| formula | symmetry | system | expt. | method | remark | result |
|---|---|---|---|---|---|---|
| WV2C3 | Cm | - | - | PET-MAD-S 1.6 (machine-learned potential) | - | energy of formation -0.3 eV/atom |
| Ga2Te3 | Imm2 | - | Ga2Te3 (F-43m): band gap 1.3 eV | MS0 | - | computed band gap 0.5 eV |
| ordered AlAs0.2Sb0.8 | Imm2 | - | - | DFT-r2SCAN | without LO-TO splitting | top optical phonon 340 cm-1 |
| ZnCu6Si | P-6m2 | - | - | PET-MAD-S 1.6 (machine-learned potential) | - | shear modulus (Hill average) 61.85 GPa; Young's modulus (Hill average) 161.3 GPa; elastic constant C11 222.1 GPa; elastic constant C12 108.2 GPa; elastic constant C13 79.63 GPa; elastic constant C33 255.6 GPa |
| orthorhombic SrCuO2 | - | at a pressure of 7.5 GPa | - | LDA+U | - | density of states within about 0.2 eV of the Fermi level 0.166 states/eV per atom |
| LiFeHf2O6 | R3 | - | - | Hartree-Fock | - | shear modulus (Hill average) 84.23 GPa; Young's modulus (Hill average) 214.5 GPa; elastic constant C11 311.0 GPa; elastic constant C12 125.9 GPa; elastic constant C13 74.51 GPa; elastic constant C33 263.0 GPa |
| K2TiCl2I4 | C2/m | - | - | evGW@r2SCAN | - | computed band gap 3.8 eV |
| CdSn2I6 | C2/m | +0.5% axial strain in the [100] direction | - | rVV10 | - | lowest optical phonon at the zone centre (negative if imaginary) 18.94 cm⁻¹ |
| NbZr4Zn3 | P4/mmm | - | - | DFT (LDA) | doubtful: it includes the strain energy of another functional's geometry | energy of formation -0.2 eV/atom |
| V3C4 | Immm | constrained to the V3B4 lattice | - | DFT-HSE06 | - | lowest optical phonon at the zone centre (negative if imaginary) -72.40 cm⁻¹ |
| BaCa2P2 | P-3m1 | - | - | DFT-PBEsol | - | static permittivity 16 |
| Na2CdSnTe4 | I-4 | - | - | rVV10 | - | volume 39 Å³/atom |
| CdCuSi | F-43m | - | - | SevenNet-l3i5 (machine-learned potential) | - | longitudinal speed of sound in a polycrystal 3.918 km/s; transverse speed of sound in a polycrystal 1.667 km/s; elastic Debye temperature 213.2 K |
| Mg4ZnSSe4 | R3m | - | - | DFT-r2SCAN | without LO-TO splitting | top optical phonon 377 cm-1 |
| RbK2CuSe2 | I4/mmm | - | - | DFT-r2SCAN | - | median energy of the optical transitions 5.522 eV |
| Au2AgSn | P4/mmm | - | - | MACE-MPA-0 (machine-learned potential) | - | elastic constant C44 17.03 GPa; Poisson's ratio (Hill average) 0.428 |
| Ge6SiC | R3m | +1% uniaxial strain along [0001] | - | GFN1-xTB (tight binding) | - | density of states within about 0.2 eV of the Fermi level 0.125 states/eV per atom; energy relative to the unstrained cell 0.783 meV/atom; uniaxial stress, positive in tension 1.214 GPa |
| LiFeF4 | Cmmm | - | - | WC | - | computed band gap 0.8 eV |
| beta-TeO3 | - | +1.5% axial strain in the [0001] direction | unstrained TeO3 (R-3c): volume 11.35 Å³/atom (diffraction) | PET-OMAD-S (machine-learned potential) | - | volume 12 Å³/atom |
| LaYAg2 | Fm-3m | - | - | PET-OMat-S (machine-learned potential) | - | longitudinal speed of sound in a polycrystal 3.313 km/s; transverse speed of sound in a polycrystal 1.488 km/s; elastic Debye temperature 168.1 K |
| BaZnH2O2At2 | Cm | - | - | DFT-r2SCAN | - | mean electron mass 0.30 m_e |
| LiCd2GaO4 | I-42m | - | - | DFT-r2SCAN | - | mean electron mass 0.25 m_e |
| half-Heusler TiPdGe | - | -1.5% (110) biaxial strain | - | DFT (LDA) | - | computed band gap 0.6 eV |
| ordered Ba0.5Sr0.5Cl2 | R-3m | - | - | DFT-HSE06 | - | energy of formation -2.7 eV/atom |
| ZnIn2Se4 | P-42m | - | - | optB88-vdW+U | - | mean electron mass 0.11 m_e |
| Ba2Mg2SiGe | Pmc21 | - | - | DFT-r2SCAN | without LO-TO splitting | top optical phonon 257 cm-1 |
| AgCu2SbSe4 | I-42m | - | - | WC | - | density of states within about 0.2 eV of the Fermi level 0.168 states/eV per atom |
| AgTlSe | Pnma | -2.4% (010) biaxial strain | - | DFT-HSE06 | - | computed band gap 1.0 eV |
| Rb4Pd2Se3S | Cm | - | - | DFT-PBEsol | - | transverse speed of sound in a polycrystal 1.734 km/s; elastic Debye temperature 190.0 K |
| ZnAs | Pbca | at a pressure of 16 GPa | ZnAs (Pbca) at ambient pressure: band gap 0.9 eV (diffuse reflectance) | DFT-r2SCAN | - | computed band gap 0.5 eV |
| MgZnTe2 | P-4m2 | +0.5% biaxial strain in the (100) plane | - | LDA (VWN) | - | computed band gap 1.3 eV |
| Al4P2AsSb | P3m1 | - | - | PET-OMat-S (machine-learned potential) | - | energy of formation -0.4 eV/atom |